orthorhombic MoSi₂ (001) in Pnma, 16.7 Å slab by DFT-LDA (remark: doubtful: it includes the strain energy of another functional's geometry) -> surface energy per unit area 3.0 J/m2
trirutile-type NiTa₂O₆ by MS-B86bl -> maximum local spin moment 1.659 Bohr magnetons [experiment: ordered moment = 1.6 μB (for Ni, 1.5 K, neutron powder diffraction)]
C14 Laves phase TiCr₂ by DFT (PBEsol) -> V/N 13 Å³/atom [experiment: volume = 14.05 Å³/atom (diffraction)]
orthorhombic AgTaSe₂S in Cmc2₁ by DFT-LDA (remark: doubtful: it includes the strain energy of another functional's geometry) -> energy of mixing ΔE_mix (reference states: AgTaS₃ and AgTaSe₃, both in space group Cmcm) 8.624 meV/atom
Sc2Ir5B4 in Fmmm, neutral Ir vacancy (site 2 of 3), 33-atom cell by DFT (r2SCAN) -> mean radial shift ⟨Δr⟩ of the defect's first neighbours (negative if inward) -0.175 Å, maximum atomic displacement in the host lattice 0.192 Å
Sn3Si2 in Cm, neutral Si vacancy (site 2 of 4), 30-atom cell, Si-rich by DFT-LDA -> formation energy E_f 1.8 eV
rhombohedral Sr₂P in R3̄m by BLYP -> calculated band gap 0.0 eV
orthorhombic TaW₃Se₈ in Imm2, neutral Ta on the W site (site 2 of 2), 24-atom host supercell by r2SCAN+SOC -> electronic density of states near the Fermi level (within about 0.4 eV) 0.292 states/eV per atom